Computed values

* magnesium mercury zinc telluride (MgHgZnTe$_{3}$) in P3m1, No. 156, under biaxial strain of -1.5% in the (0001) plane: MACE-MPA-0 (machine-learned potential) (remark: without LO-TO splitting) highest-frequency Γ mode without LO–TO splitting 250 1/cm
* K$_{8}$SeS$_{3}$ in Pm-3m, No. 221: PBE (remark: without LO-TO splitting) highest-frequency Γ mode without LO–TO splitting 170 1/cm
* ZrTi intermetallic in Pm-3m, No. 221, under 15 GPa pressure: PBE (remark: without LO-TO splitting) highest-frequency Γ mode without LO–TO splitting 235 1/cm
* Na3As-type Na$_{3}$Sb, +1.6% biaxial (0001) strain at constant perpendicular cell length: PET-OMAD-S (machine-learned potential) (remark: without LO-TO splitting) highest-frequency Γ mode without LO–TO splitting 194 1/cm
* gallium aluminum sulfide (GaAlS$_{3}$) in Pmn2$_{1}$, No. 31: MACE-MPA-0+D3(BJ) (machine-learned potential) (remark: without LO-TO splitting) highest-frequency Γ mode without LO–TO splitting 545 1/cm
* lanthanum titanium scandium oxide (La$_{2}$TiScO$_{6}$) in P4/mmm, No. 123: PET-OMat-S (machine-learned potential) (remark: without LO-TO splitting) highest-frequency Γ mode without LO–TO splitting 707 1/cm
* cubic perovskite CsSnF$_{3}$: SevenNet-l3i5 (machine-learned potential) (remark: without LO-TO splitting) highest-frequency Γ mode without LO–TO splitting 125 1/cm
* MnRuGa$_{2}$ intermetallic in P4/mmm, No. 123: PET-OMat-S (machine-learned potential) (remark: without LO-TO splitting) highest-frequency Γ mode without LO–TO splitting 218 1/cm
* wurtzite ZnTe in P6$_{3}$mc, No. 186, under biaxial strain of +1% in the (0001) plane: PBE (remark: without LO-TO splitting) highest-frequency Γ mode without LO–TO splitting 167 1/cm [measured: unstrained ZnTe (zinc blende, F-43m): highest zone-centre phonon 177 cm⁻¹ (single crystal, 300 K, off-resonance Raman)]
* In$_{2}$GaAs$_{2}$Sb in P-3m1, No. 164, -2.4% biaxial (0001) strain at constant perpendicular cell length: PBE (remark: without LO-TO splitting) highest-frequency Γ mode without LO–TO splitting 141 1/cm
* HgCdSeTe in R3m, No. 160, constrained to the HgZnSeTe lattice: PET-MAD-S 1.6+D3(BJ) (machine-learned potential) (remark: without LO-TO splitting) highest-frequency Γ mode without LO–TO splitting 198 1/cm
* WSSe in P-3m1, No. 164, ε_[1-100] = +2.4%, uniaxial: PBE+D3(BJ) (remark: without LO-TO splitting) highest-frequency Γ mode without LO–TO splitting 418 1/cm [measured: WSSe (Janus 2H-type monolayer, P3m1): highest zone-centre phonon 420 cm⁻¹ (monolayer, 298 K, Raman)]
* rock-salt AgCl in Fm-3m, +2% biaxial strain in the (001) plane, other dimensions held: LDA (remark: without LO-TO splitting) highest-frequency Γ mode without LO–TO splitting 131 1/cm [measured: unstrained AgCl (Fm-3m): highest zone-centre phonon 105 cm⁻¹ (290 K, far-infrared reflection)]
* yttrium scandium indium nitride (YScIn$_{2}$N$_{4}$) in P2/m, No. 10: MACE-MPA-0 (machine-learned potential) (remark: without LO-TO splitting) highest-frequency Γ mode without LO–TO splitting 512 1/cm
* sodium niobium oxide (NaNbO$_{3}$) in Amm2, No. 38: PBEsol (remark: without LO-TO splitting) highest-frequency Γ mode without LO–TO splitting 627 1/cm
* HfSiS in P4/nmm, No. 129, +2% biaxial (001) strain at constant perpendicular cell length: MACE-MPA-0 (machine-learned potential) (remark: without LO-TO splitting) highest-frequency Γ mode without LO–TO splitting 293 1/cm
* 2H-WSe$_{2}$, under uniaxial strain of +1.6% in the [1-100] direction, other dimensions fixed: MACE-MPA-0+D3(BJ) (machine-learned potential) (remark: without LO-TO splitting) highest-frequency Γ mode without LO–TO splitting 296 1/cm [measured: unstrained WSe2 (P63/mmc): highest zone-centre phonon 310 cm⁻¹ (resonant Raman scattering)]
* C1b MnNiSb: MACE-MPA-0 (machine-learned potential) (remark: without LO-TO splitting) highest-frequency Γ mode without LO–TO splitting 225 1/cm
* SnO, sheet, -1.6% biaxial strain in its plane: MACE-MPA-0 (machine-learned potential) (remark: without LO-TO splitting) highest-frequency Γ mode without LO–TO splitting 408 1/cm
* InGaPSb in Pmm2, No. 25, constrained to the InGaAsSb lattice: MACE-MPA-0 (machine-learned potential) (remark: without LO-TO splitting) highest-frequency Γ mode without LO–TO splitting 275 1/cm
* Ta$_{2}$WRu intermetallic in P4/mmm, No. 123, under uniaxial strain of +3% in the [110] direction, other dimensions fixed: PBEsol (remark: without LO-TO splitting) highest-frequency Γ mode without LO–TO splitting 204 1/cm
* SiC$_{7}$ in P-43m, No. 215: PBE (remark: without LO-TO splitting) highest-frequency Γ mode without LO–TO splitting 1211 1/cm
* Ruddlesden-Popper Ba2PbO4 in I4/mmm, at 20 GPa: PBE (remark: without LO-TO splitting) highest-frequency Γ mode without LO–TO splitting 733 1/cm
* Fe$_{3}$Pb intermetallic in Fm-3m, No. 225: PBE (remark: without LO-TO splitting) highest-frequency Γ mode without LO–TO splitting 213 1/cm
* mercury iodide (HgI$_{2}$), sheet: PBEsol (remark: without LO-TO splitting) highest-frequency Γ mode without LO–TO splitting 136 1/cm
* Zn$_{7}$S$_{2}$Se$_{5}$ in R3m, No. 160: SevenNet-l3i5 (machine-learned potential) (remark: without LO-TO splitting) highest-frequency Γ mode without LO–TO splitting 300 1/cm
* strontium aluminum tin oxide (SrAl$_{2}$SnO$_{6}$) in P4/mmm, No. 123: SevenNet-l3i5 (machine-learned potential) (remark: without LO-TO splitting) highest-frequency Γ mode without LO–TO splitting 795 1/cm
* platinum sulfide (PtS$_{2}$) in Fd-3m, No. 227: PBE (remark: without LO-TO splitting) highest-frequency Γ mode without LO–TO splitting 340 1/cm [measured: PtS2 (P-3m1): highest zone-centre phonon 343 cm⁻¹ (film, Raman)]
* rock-salt PbS, ε_[001] = +2.4%, uniaxial: PBEsol (remark: without LO-TO splitting) highest-frequency Γ mode without LO–TO splitting 79 1/cm [measured: unstrained PbS (Fm-3m): highest zone-centre phonon 65.04 cm⁻¹ (300 K, zone-centre TO phonon)]
* tungsten molybdenum silicide (W$_{2}$MoSi$_{6}$) in C222, No. 21, under biaxial strain of -2.4% in the (100) plane: r2SCAN (remark: without LO-TO splitting) highest-frequency Γ mode without LO–TO splitting 458 1/cm
* PtNi$_{3}$GeSi$_{3}$ in Pm, No. 6: MACE-MPA-0 (machine-learned potential) (remark: without LO-TO splitting) highest-frequency Γ mode without LO–TO splitting 380 1/cm
* Li$_{2}$MgIn intermetallic in Fm-3m, No. 225: PBE (remark: without LO-TO splitting) highest-frequency Γ mode without LO–TO splitting 323 1/cm